DFT results

Crystal  Space group  System  measured  Theory  Calculated lowest direct bandgap [eV]
Cu2O2Pb  C2/c, No. 15  strained +1.12% in shear between [001] and [010]  unstrained Cu2O2Pb (C2/c): band gap = 1.7 eV (powder, optical measurement)  DFT (r2SCAN)  1.012